{"compound": "SnPtS2Se2", "space_group": "Pm, #6", "method": "PBE+D3(BJ)", "volume [Å³ per atom]": 21.4}
{"compound": "Al4As3P", "space_group": "P-43m", "method": "PBEsol", "bulk modulus [GPa]": 72}
{"compound": "L12 PdCu3", "system": "+2% biaxial (111) strain at constant perpendicular cell length", "method": "r2SCAN", "calculated band gap [eV]": 0.00, "measured": "unstrained PdCu3 (Fm-3m): band gap 0 eV (a metal, no gap)"}
{"compound": "Ga2AlAs2Sb", "space_group": "P3m1, #156", "system": "uniaxial strain ∥ [11-20]: +1%", "method": "PBE0+D3(BJ)-ATM", "calculated smallest direct gap [eV]": 1.209}
{"compound": "AgInSe2", "space_group": "P4/mmm", "system": "on the lattice of AgBiSe2", "method": "LDA", "density of states within about 0.2 eV of the Fermi level [states/eV per atom]": 0.435}
{"compound": "MnTe (manganese telluride)", "space_group": "P63/mmc, #194", "system": "under an applied pressure of 4 GPa", "method": "WC", "density of states at the Fermi level [states/eV per atom]": 1.109, "mean Fermi velocity [10⁵ m/s]": 2.542, "spin polarisation near the Fermi level [%]": -34.76, "largest spin moment on one atom [μB]": 1.556, "measured": "MnTe (NiAs type, P63/mmc) at ambient pressure: ordered moment 5 μB (for Mn)"}
{"compound": "PbZn3S4", "space_group": "P3m1", "method": "MACE-MPA-0 (machine-learned potential)", "formation energy [eV per atom]": -0.66}
{"compound": "intermetallic CrFeCoZn", "space_group": "F-43m, #216", "method": "r2SCAN", "density of states within about 0.2 eV of the Fermi level [states/eV per atom]": 0.688, "mean Fermi velocity [10⁵ m/s]": 1.931, "spin polarisation near the Fermi level [%]": 18.12, "largest spin moment on one atom [μB]": 2.896}
{"compound": "Ga4PAsSb2", "space_group": "Pm, #6", "system": "uniaxial strain ∥ [100]: -1.2%", "method": "PBE+D3", "energy relative to the unstrained cell [meV/atom]": 0.765, "uniaxial stress, positive in tension [GPa]": -0.780}
{"compound": "rubidium potassium rhodium fluoride RbKRhF6", "space_group": "F-43m, #216", "system": "uniaxial strain ∥ [001]: -0.75%", "method": "PBEsol", "density [g/cm³]": 3.832, "mean distance to the nearest neighbour [Å]": 2.158, "shortest distance from Rb to its first shell of neighbours [Å]": 2.969, "longest distance from Rb to its first shell of neighbours [Å]": 2.983}
{"compound": "intermetallic Au2CuIn", "space_group": "P4/mmm, #123", "system": "+3% equibiaxial strain in (001)", "method": "PET-MAD-S 1.6 (machine-learned potential)", "energy relative to the unstrained cell [meV/atom]": 4.118, "mean in-plane stress, positive in tension [GPa]": 1.298}
{"compound": "hafnium zirconium titanium nitride HfZr3Ti2N6", "space_group": "Cm, #8", "method": "PET-OMat-S (machine-learned potential)", "volume [Å³ per atom]": 11.3}
{"compound": "L12 ScAl3", "space_group": "Pm-3m", "method": "PBE", "volume [Å³ per atom]": 17.3}
{"compound": "gamma-TiAl", "space_group": "P4/mmm", "method": "r2SCAN", "volume [Å³ per atom]": 16.0}
{"compound": "hafnium zirconium titanium silicide HfZrTi2Si8", "space_group": "Amm2, #38", "method": "r2SCAN", "lattice constant a [Å]": 7.218, "lattice constant b [Å]": 3.598, "lattice constant c [Å]": 14.17, "density [g/cm³]": 5.326, "mean distance to the nearest neighbour [Å]": 2.525}
{"compound": "D022 tantalum trialuminide", "space_group": "I4/mmm, #139", "system": "uniaxial strain ∥ [110]: -2%", "method": "EAM (force field)", "remark": "without LO-TO splitting", "highest zone-center phonon [cm⁻¹]": 302}
{"compound": "SnMoS4", "space_group": "Imma", "method": "PBE", "volume [Å³ per atom]": 23.3}
{"compound": "intermetallic Li2Pb5", "space_group": "P4/mbm, #127", "method": "LDA (VWN)", "remark": "doubtful: the k-mesh, or the interpolation on it, may be too coarse", "density of states within about 0.4 eV of the Fermi level [states/eV per atom]": 0.414}
{"compound": "BiTeCl (bismuth tellurochloride)", "space_group": "P63mc, #186", "system": "-0.8% equibiaxial strain in (0001)", "method": "r²SCAN+D3(BJ)", "calculated band gap [eV]": 1.57, "measured": "unstrained BiTeCl (polar hexagonal layered, P63mc): band gap 0.7 eV (optical spectroscopy)"}
{"compound": "MnFePtNi", "space_group": "Pmmm", "method": "SevenNet-l3i5 (machine-learned potential)", "volume [Å³ per atom]": 12.7}
{"compound": "Ta2N2PF", "space_group": "Pc, #7", "method": "PBE+D3(BJ)", "mean distance from the F site to its first shell of neighbours [Å]": 2.122}
{"compound": "cobalt hafnium zirconium silicide Co4HfZrSi4", "space_group": "C2/m, #12", "method": "optB88-vdW", "density of states within about 0.2 eV of the Fermi level [states/eV per atom]": 0.509}
{"compound": "RuCo3Ni", "space_group": "R3m", "system": "on the lattice of FeCo3Ni", "method": "r²SCAN+rVV10", "density of states within about 0.2 eV of the Fermi level [states/eV per atom]": 0.922, "spin polarisation near the Fermi level [%]": -28.80, "largest spin moment on one atom [μB]": 1.887}
{"compound": "hafnium platinum sulfide HfPtS4", "space_group": "P2/m, #10", "system": "+0.75% equibiaxial strain in (100)", "method": "r²SCAN+D3(BJ)", "calculated band gap [eV]": 0.97}